With DFT-PBEsol, we obtain for PtRh2Ni3Al6 (space group Pmm2, orthorhombic) ((100) biaxial strain, ε = +4.5%) a cell volume per atom of 13.3 A^3/atom.

With DFT-PBE, we obtain for HfTi2Ta3N6 (space group Pmm2, orthorhombic) a heat of formation of -1.29 eV atom⁻¹.

Calculations on MnFeNi6 (space group P4/mmm, tetragonal) (2.5 GPa) with WC yield a magnetization M of 1.18 Bohr magnetons per atom.

Calculations on SeICl (space group R-3) with r2SCAN+rVV10 yield a conduction-band effective mass of 1.12 m_e.

With BLYP, we obtain for CaLiNiP2 (space group I-4m2, tetragonal) (remark: without LO-TO splitting) a top zone-centre optical mode of 475 1/cm.

Calculations on SrMgNi4O8 (space group I-4m2, tetragonal) (FM) with mBJ yield a magnetization M of 0.29 Bohr magnetons per atom.

With DFT-PBEsol, we obtain for cesium cadmium tribromide (space group P6_3/mmc, hexagonal) a conduction-band effective mass of 0.31 m_e.

Calculations on wurtzite SiGe (space group P6_3mc, hexagonal) (uniaxially strained by -2.25% along [1-100]) with DFT (LDA) (remark: without LO-TO splitting) yield a top zone-centre optical mode of 421 1/cm. Experimentally, Si0.5Ge0.5 (diamond-type random alloy, Fd-3m) has a highest zone-centre phonon of 490 cm⁻¹ (film, 300 K, Raman scattering).

Calculations on SnSiO4 (space group Cmmm, orthorhombic) (under biaxial strain of +1.6% in the (100) plane, other dimensions fixed) with DFT (LDA) yield a lowest q = 0 optical phonon frequency ν_opt (minus sign if imaginary) of 151.4 1/cm and an orientationally averaged electronic relative permittivity ε_r,∞ of 4.163.

Calculations on W2AlN (space group P6_3/mmc, hexagonal) with DFT-PBE yield a cell volume per atom of 12.9 A^3/atom.

Calculations on YNbO4 (space group P21) (-2% biaxial strain in the (001) plane) with rev-vdW-DF2 yield a conduction-band effective mass of 1.67 m_e.

With MACE-MPA-0 (machine-learned potential), we obtain for RuPtNiSi6 (space group P3m1, trigonal) a single-crystal elastic constant C44 of 23.16 GPa.

With PET-OMAD-S+D3(BJ) (machine-learned potential), we obtain for BeZnO2 (space group P3m1, trigonal) (-1.5% [1-100] uniaxial strain, lateral dimensions fixed) a strain energy of 1.540 meV atom⁻¹ and a σ (uniaxial, tension positive) of -3.687 GPa.

With DFT-PBEsol, we obtain for tetragonal germanium(IV) oxide (uniaxially strained by -2% along [100]) (remark: without LO-TO splitting) a top zone-centre optical mode of 824 1/cm. When unstrained GeO2 (rutile-type, P42/mnm) is measured, the highest zone-centre phonon is 873 cm⁻¹ (300 K, micro-Raman spectroscopy).

With DFT-PBE, we obtain for BeHg2Zn2Te5 (space group R3m, rhombohedral) a cell volume per atom of 31.0 A^3/atom.

With DFT-PBEsol, we obtain for Na3B2Ta2NbO12 (space group Amm2, orthorhombic) a cell volume per atom of 12.7 A^3/atom.

Calculations on Pb2Si3C3Sn2 (space group R3m, rhombohedral) with DFT-PBEsol yield a calculated band gap of 0.00 eV.

Calculations on CaMnPb2 (space group I-4m2, tetragonal) ((001) biaxial strain, ε = +2%) with DFT-PBE yield a magnetization M of 0.00 Bohr magnetons per atom.

With DFT (LDA), we obtain for MgZn3O4 (space group P3m1, trigonal) (uniaxially strained by +3% along [0001]) a cell volume per atom of 11.7 A^3/atom.

Calculations on Ta4RhAl11 (space group C222, orthorhombic) with DFT (LDA) yield a heat of formation of -0.34 eV atom⁻¹.

Calculations on NbWTi2O8 (space group Pm, monoclinic) ((001) biaxial strain, ε = -1%) with RPBE yield a N(E) within ~0.4 eV of E_F of 0.410 states/eV per atom.

Calculations on SnSi4Ge5 (space group Cm, monoclinic) with GLLB-SC yield a conduction-band effective mass of 0.22 m_e.

With TPSS, we obtain for CsRbAgAsCl6 (space group F-43m, cubic) (in the unit cell of CsRbAgSbCl6) a calculated band gap of 1.52 eV.

Calculations on Pb3ZnTe4 (space group R-3m, rhombohedral) (6 GPa) with CHGNet 0.3.0 (machine-learned potential) yield a cell volume per atom of 28.8 A^3/atom.